Computed values

| compound | symmetry | system | theory | remark | result | experiment |
|---|---|---|---|---|---|---|
| VZn3 | Pm-3m, cubic | -4.5% biaxial strain in the (001) plane | DFT-PBE | - | lowest Γ-point phonon frequency excluding acoustic modes (imaginary reported as negative) 149.1 1/cm | - |
| Cd2BiTaO6 | R-3, rhombohedral | -1% biaxial strain in the (0001) plane | MACE-MPA-0 (machine-learned potential) | - | energy difference ΔE with respect to the unstrained lattice 2.280 meV per atom; average in-plane normal stress (+ tensile, − compressive) -2.580 GPa | - |
| ordered Sn0.5Ge0.5S2 | - | atomically thin sheet, +2% uniaxial strain in its plane, at right angles to a shortest lattice vector, other dimensions held | HSEsol | - | calculated E_g 1.67 eV | - |
| ordered Ge0.5Si0.5O2 | I-4m2, tetragonal | - | hybrid DFT (HSE06) | - | calculated E_g 5.29 eV | - |
| Mo3ReS8 | P-6m2, hexagonal | - | GFN1-xTB (tight binding) | doubtful: it relaxed to a cell whose proportions differ from the given one's by over 8% | density of electronic states g(E) within roughly 0.4 eV on either side of the Fermi level 0.203 states/eV per atom | - |
| CdZn2S3 | P3m1, trigonal | -1.2% biaxial strain in the (0001) plane | PET-MAD-S 1.6 (machine-learned potential) | - | energy difference ΔE with respect to the unstrained lattice 2.428 meV per atom; average in-plane normal stress (+ tensile, − compressive) -1.522 GPa | - |
| V6SnSb | Pm-3, cubic | -1% biaxial strain in the (110) plane | DFT-PBE | - | density of electronic states g(E) within roughly 0.2 eV on either side of the Fermi level 0.966 states/eV per atom; energy difference ΔE with respect to the unstrained lattice 2.484 meV per atom; average in-plane normal stress (+ tensile, − compressive) -2.544 GPa | - |
| ordered YAl0.5Ga0.5O3 | R3, rhombohedral | - | BLYP | - | electron band mass 0.45 m0 | - |
| Ta2Al3C4 | P6_3/mmc, hexagonal | - | DFT (r2SCAN) | - | average volume per atom 11.1 Å^3/atom | - |
| Ba2BiTaO6 | Pmm2, orthorhombic | - | DFT-PBE | - | calculated E_g 1.81 eV | Ba2BiTaO6 (R-3): band gap = 3.2 eV (film, 40 nm, optical absorption) |
| baddeleyite-type TiO2 | P21/c | +0.8% biaxial strain in the (001) plane | PET-OMat-S (machine-learned potential) | - | average volume per atom 10.1 Å^3/atom | unstrained TiO2 (P21/c): volume = 8.68 Å³/atom (diffraction) |
| InAl2Sb3 | P3m1, trigonal | - | hybrid DFT (HSE06) | - | calculated E_g 1.14 eV | - |
| Pb2AlTaO6 | Fm-3m, cubic | - | DFT-PBEsol | - | bulk modulus K 189 GPa | - |
| Mg2Hg4S3Te3 | P3m1 | - | DFT-PBE | doubtful: it includes the strain energy of another functional's geometry | formation energy per atom -0.48 eV/atom | - |
| Ti4Co7Ge3Si3 | R3m | - | DFT (r2SCAN) | doubtful: the average over energy may be far from the value at the Fermi level itself, and can even change the other way | density of electronic states g(E) within roughly 0.4 eV on either side of the Fermi level 0.717 states/eV per atom | - |
| CoPd2NiGe4 | Pm, monoclinic | -0.5% biaxial strain in the (001) plane | MACE-MPA-0 (machine-learned potential) | - | average volume per atom 14.8 Å^3/atom | - |
| ordered K0.5Na0.5HS | Pm, monoclinic | - | DFT (LDA) | doubtful: it includes the strain energy of another functional's geometry | formation energy per atom -0.79 eV/atom | - |
| KNaTiO3 | C2/c | -1.5% uniaxial strain along [010] | DFT-PBEsol | - | average volume per atom 14.1 Å^3/atom | - |
| HfWV2O8 | Cmmm | spins alternating (001) planes | DFT-PBE | - | calculated E_g 0.00 eV | - |
| PbBrI | P3m1 | +1.6% biaxial strain in the (0001) plane, other dimensions held | rev-vdW-DF2 | - | mean nearest-neighbor separation 3.142 Å; shortest Pb nearest-neighbour distance 3.086 Å; longest Pb bond length in the first coordination shell 3.254 Å | - |
| ScInGa2O6 | R3, rhombohedral | +2.4% biaxial strain in the (0001) plane, other dimensions held | DFT-PBEsol | - | calculated E_g 2.36 eV | - |
| TaSe2 | P6_3/mmc, hexagonal | - | r²SCAN+rVV10 | - | density of electronic states g(E) within roughly 0.2 eV on either side of the Fermi level 0.738 states/eV per atom | - |
| half-Heusler TaFeSb | F-43m, cubic | - | DFT-PBEsol | - | static dielectric constant κ 35.6 | - |
| Ag2Li4BiSb | P4/nmm | +1% uniaxial strain along [100], other dimensions held | DFT-PBEsol | - | density of electronic states g(E) within roughly 0.4 eV on either side of the Fermi level 0.178 states/eV per atom; energy difference ΔE with respect to the unstrained lattice 0.407 meV per atom; uniaxial normal stress (compression negative) 0.926 GPa | - |